formula & symmetry & system & functional & remark & result & measured \\
\hline
indium(II) telluride & R3m & - & LDA (VWN) & doubtful: the gap is so narrow that the bands may be crossed or inverted & calculated direct gap E$_{g}$,dir 0.097 eV & InTe (I4/mcm): band gap = 0.22 eV (polycrystal, optical absorption) \\
ZrNbN$_{2}$ & P$\bar{6}$m2 & -3% equibiaxial strain in (0001) & r2SCAN meta-GGA & - & V/N 10.8 Å³ per atom & - \\
PbNbO$_{3}$ & Pm$\bar{3}$m & keeping the BaNbO$_{3}$ lattice & DFT-LDA & - & bulk modulus B$_{0}$ 190 GPa & - \\
HfV$_{4}$C$_{2}$N$_{3}$ & R3m & at 8 gigapascals & GGA-PBEsol & - & lattice parameter a 2.944 Å; lattice parameter c 35.95 Å; calculated density 8.277 g cm⁻³; average distance from each atom to its closest neighbor 2.053 Å & - \\